UCr2Si2 (I4/mmm): theory against experiment

### Volume
| source | value | notes |
|---|---|---|
| DFT (PBE) | 16.01 Å³/atom | calculated |
| r2SCAN meta-GGA | 17 Å³/atom | calculated |
| experiment | 16.09 Å³/atom | diffraction |